Calculated properties

Pb2ZrTiO6 (P4mm) by MACE-MPA-0 (machine-learned potential) → atomic volume 14.3 Å³/atom
cubic NiSc (Pm-3m) by OFR2 → atomic volume 15.4 Å³/atom; vs observed: volume = 15.94 Å³/atom (diffraction)
monoclinic Al8NiPd7 (Cm) by PET-OMat-S (machine-learned potential) → atomic volume 15.3 Å³/atom
cubic AlCoMnRh (F-43m) by HSE12s (remark: doubtful) → atomic volume 13.9 Å³/atom
monoclinic Au2Cu3 (C2/m) by PET-OMAD-S (machine-learned potential) → atomic volume 13.7 Å³/atom
monoclinic AsNa6PS8 (Pm), -2% strain applied along the [001] axis by GGA-PBEsol → atomic volume 26.1 Å³/atom
hexagonal GeRu3Si2Zr3 (P-62m), P-62m configuration, 42% heteroatomic pairs by GGA-PBEsol → atomic volume 15.8 Å³/atom
orthorhombic N4PdPtY4 (Cmmm) by PET-OMat-S (machine-learned potential) → atomic volume 15.2 Å³/atom
IrCr2SbO8 (Cmmm), -0.75% uniaxial strain along [001] by CHGNet 0.3.0 (machine-learned potential) → atomic volume 11.0 Å³/atom
Ti7AlN2 (Fm-3m) by r²SCAN → atomic volume 14.2 Å³/atom
orthorhombic CdPbSe2 (Pmc21) by GGA-PBEsol → atomic volume 31.7 Å³/atom
triclinic C18H10Cl2O2Te2 (P-1) by HSE06+D3 → atomic volume 12.5 Å³/atom
monoclinic Hf2Mn2Si4VZr (Cm), +2.4% strain applied along the [010] axis by PET-OMAD-S (machine-learned potential) → atomic volume 15.1 Å³/atom
triclinic C6H3I2NSe3 (P-1), +1.5% strain applied along the [010] axis by HSE06+D3 → atomic volume 19.6 Å³/atom
hexagonal In5NiY3 (P-62m) by MACE-MPA-0 (machine-learned potential) → atomic volume 23.9 Å³/atom
trigonal CuGe2S3 (P-3m1) by r²SCAN → atomic volume 17.2 Å³/atom